Au2InSb (space group P21/m), (100) surface, d_slab = 11.2 Å / PBE+D3(BJ) (remark: doubtful) / N(E) within ~0.2 eV of E_F 0.378 states/eV per atom
ordered MoS0.5Se0.75Te0.75 (space group Pm) / rev-vdW-DF2 / unit cell dimension a 5.977 Å / lattice parameter b 3.333 Å / lattice parameter c 13.15 Å / D_calc 6.774 g/cm^3 / mean nearest-neighbour distance 2.570 Å / β (conventional cell) 92.20 deg
ordered Sn0.25Ge0.625Si0.125 (space group R3m) / DFT (PBE) / N(E) within ~0.4 eV of E_F 0.094 states/eV per atom
YTaC2 (space group R-3m), (10-10) surface, d_slab = 4.7 Å / DFT (r2SCAN) / N(E) within ~0.2 eV of E_F 0.806 states/eV per atom
AlAs, (10-10) film, about 14 Å thick, with N for the outermost As / PBE+D3(BJ) / E_vac − E_VBM 4.88 eV
elemental rhodium (space group Fm-3m) / DFT (r2SCAN) / unit cell dimension a 3.805 Å; vs lab value: a = 3.8 Å (cubic close packed, electrolytically deposited)
ordered NiGe0.5Si0.5 (space group P21), (100) surface, d_slab = 4.6 Å / DFT (PBEsol) / E_surf 0.89 J m⁻²
chalcopyrite zinc tin diphosphide, (110) surface, d_slab = 4.0 Å / DFT (PBE) / E_vac − E_VBM 5.33 eV; vs lab value: ZnSnP2 (I-42d): ionisation energy 5.2 eV
Ge5Si7 (space group R3), substitutional antimony on the germanium site (Sb_Ge) (site 5 of 5), site fraction 1/10 / GFN1-xTB (tight binding) / theoretical widest gap in the density of states around E_F 0.284 eV / theoretical occupied-unoccupied gap 0.000 eV
WO3 (space group R-3c) / PET-MAD-S 1.6 (machine-learned potential) / volume 13.3 A^3/atom; vs lab value: WO3 (P21/c): volume 13.24 Å³/atom (diffraction)
PbSiCTe, sheet / SCAN (remark: doubtful) / E_vac − E_CBM 3.66 eV
Ti2PbBiO6 (space group R3) / DFT (PBE) / N(E) within ~0.2 eV of E_F 0.319 states/eV per atom
IrTe2 (space group P-3m1), Nb substituting for Ir, 11.1% Nb / PBE+D3(BJ) / unit cell dimension a 3.904 Å / lattice parameter c 5.497 Å / average nearest-neighbor distance at the 6-coordinate dopant site 2.791 Å / lattice volume change on a per-atom basis 1.899 %
ordered YGa0.5Al0.5N2 (space group Cm), (010) surface, d_slab = 8.7 Å / DFT (r2SCAN) / E_vac − E_CBM 1.85 eV
ordered Sb2Se0.5Te2.5 (space group P2/m), substitutional arsenic on the selenium site (As_Se), site fraction 1/4 / r2SCAN+D3(BJ) / unit cell dimension a 7.334 Å / lattice parameter b 4.211 Å / lattice parameter c 10.48 Å / average nearest-neighbor distance at the 6-coordinate dopant site 2.946 Å / lattice volume change on a per-atom basis -1.588 %
Fe2Co3Cu3 (space group P4mm), neutral iron-on-copper antisite (Fe_Cu) (next to 2 Co, 6 Cu and 4 Fe), calculated in a cell of 32 atoms / DFT (PBEsol) / N(E) within ~0.4 eV of E_F 0.871 states/eV per atom / spin polarization ratio near the Fermi energy -44.65 % / total magnetization of the cell 41.22 μB / maximum local spin moment 2.620 μB
ordered Zn0.25Cd0.75O (space group P-43m) / MACE-MPA-0 (machine-learned potential) / Debye characteristic temperature from elastic data 248.8 K
Ta2VC3 (space group Immm), (001) surface, d_slab = 18.5 Å / DFT (r2SCAN) (remark: doubtful: it includes the strain energy of another functional's geometry) / E_surf 3.60 J m⁻²
IrPd2NiGe2 (space group P-4m2), (001) surface, d_slab = 12.7 Å / DFT (PBEsol) / vacuum work function 4.76 eV
Al5GaN4AsP (space group P3) / PBE+D3 / shear modulus (VRH average) 74.58 GPa / isotropic Young's modulus in the Voigt–Reuss–Hill (VRH) scheme 187.3 GPa / maximum zone-centre phonon frequency ω_max of the modelled cell 721.5 cm^-1 / polycrystalline Poisson's ratio ν (Hill average) 0.256 / empirically estimated Vickers hardness 11.26 GPa / polycrystalline longitudinal sound velocity 7.881 km/s
TiTaSi4 (space group Amm2) / DFT (PBE) / N(E) within ~0.2 eV of E_F 0.432 states/eV per atom
ThCd2 (space group P6/mmm), (11-20) surface, d_slab = 10.0 Å / DFT (PBEsol) (remark: doubtful) / N(E) within ~0.2 eV of E_F 0.989 states/eV per atom
NbWS2Se2 (space group Pmm2), substitutional chlorine on the selenium site (Cl_Se) (next to 1 Nb and 2 W), with 12.5% chlorine / PBE+D3(BJ) (remark: doubtful) / N(E) within ~0.4 eV of E_F 0.366 states/eV per atom
ordered Hf0.5Ti0.5C (space group P4/mmm), (110) surface, d_slab = 6.7 Å / DFT (r2SCAN) / vacuum work function 4.03 eV
Sn3SSe5 (space group Cm), sheet, thickness 1 layer / r2SCAN+D3(BJ) (remark: doubtful) / E_vac − E_VBM 6.30 eV
CoAuC2Se2 (space group Pc) / DFT (PBE) / volume 13.8 A^3/atom
boron monophosphide (space group P63/mmc), sheet, 2L / DFT (LDA) / cleavage energy 0.18 J m⁻²
In2S3 (space group R-3c), (0001) surface, 11.7 Å film / PET-OMat-S (machine-learned potential) / E_surf 0.08 J m⁻²
Sb2STe2, substitutional silicon on the antimony site (Si_Sb) (5-fold site) in a sheet, site fraction 1/12 / DFT (r2SCAN) / theoretical widest gap in the density of states around E_F 0.604 eV / theoretical occupied-unoccupied gap 0.000 eV
Bi4Sb2STe8 (space group P-1), substitutional germanium on the bismuth site (Ge_Bi) (next to 2 S and 4 Te), site fraction 1/8 / r2SCAN+rVV10 / substitution energy E_sub 0.90 eV
ordered In0.6Ga0.4P0.6As0.4 (space group Cm) / HSE06@PBE / theoretical widest gap in the density of states around E_F 0.839 eV / theoretical occupied-unoccupied gap 0.839 eV
TiNbB2 (space group Amm2), (010) surface, d_slab = 9.9 Å / DFT (LDA) / N(E) within ~0.2 eV of E_F 0.647 states/eV per atom